Crystal  Space group  Method  Mean atomic volume [Å³ per atom]  experiment
orthorhombic As2 Cd1 Sn1  Fdd2, orthorhombic  MS-PBEl  29  -
monoclinic Au4 Pd3 Sc2  C2/m, monoclinic  HSE06  17  -
orthorhombic As4 Hg1 Zn1  F222, orthorhombic  PBEsol  23  -
Ti2GaC MAX phase  P63/mmc  PBEsol  13  -
tetragonal Cd1 Cs1 Li1 Se2  I-4m2, tetragonal  PET-OMAD-S (machine-learned potential)  27  -
tetragonal Ir8 Pd1  I4/mmm, tetragonal  r2SCAN  14  -
monoclinic N1 V1 Zr3  C2/m, monoclinic  r2SCAN  18  -
Be2Cd3SSe4  Imm2  PET-OMat-S (machine-learned potential)  24  -
orthorhombic O1 S1 Si1  I2$_{1}$2$_{1}$2$_{1}$, orthorhombic  MACE-MPA-0 (machine-learned potential)  19  -
monoclinic Bi3 S3 Se1  P2$_{1}$/m, monoclinic  r2SCAN  29  -
cubic Co1 Ga1 Mn1 Ru1  F-43m, cubic  PET-OMat-S (machine-learned potential)  13  -
monoclinic Ag4 La5  C2/m, monoclinic  r2SCAN  30  -
monoclinic Pb8 S3 Se3 Te2  P2/m, monoclinic  PET-MAD-S 1.6 (machine-learned potential)  30  -
orthorhombic Ca1 F4 H2  Fddd, orthorhombic  PBEsol  11  -
monoclinic Cu2 Sb2 Se5  C2/m, monoclinic  rVV10  26  -
monoclinic Al2 Ga1 Ge1 Rh1 Sc3 Sn1  Pm, monoclinic  HSE12  18  -
tetragonal Ge1 S4 Sn1  I-4, tetragonal  PET-MAD-S 1.6+D3(BJ) (machine-learned potential)  25  -
hexagonal Pd3 V4  P6/mmm, hexagonal  MACE-MPA-0 (machine-learned potential)  15  -
GaBAl3N5  Cm  PBEsol  10  -
orthorhombic Fe1 Nb1 Ti2  Cmmm, orthorhombic  r2SCAN  15  -
tetragonal Co2 Ge1 Nb2 Si1  P-4m2, tetragonal  r2SCAN  15  -
tetragonal Cs2 Sn1 Te4 Zn1  I-42m, tetragonal  HSE06  40  -
orthorhombic Ag1 Ni5 Rh3  Fmm2, orthorhombic  PET-OMat-S (machine-learned potential)  13  -
Nb5Ge  Cmmm  r2SCAN+SOC  17  -
Nb  -  PET-OMAD-S (machine-learned potential)  18  volume = 18.56 Å³/atom (diffraction)
rhombohedral As1 In4 S4 Sb3 Sn4  R3m, rhombohedral  r2SCAN  30  -
TmPtSb  F-43m  PBEsol  23  -
cubic Cu1 Rh1 Sn1 Ti1  F-43m, cubic  PET-OMat-S (machine-learned potential)  16  -
monoclinic Nb1 S1 Se5 Sn2  Cm, monoclinic  r2SCAN+D3(BJ)  25  -
rhombohedral Pb4 S4 Sn1 Te1  R3m, rhombohedral  PET-OMAD-S (machine-learned potential)  27  -
triclinic Ni1 Pt1 S4  P-1, triclinic  HSE06+D3(BJ)  16  -
monoclinic Cd1 Mg2 S4 Zn1  Cm, monoclinic  r2SCAN  22  -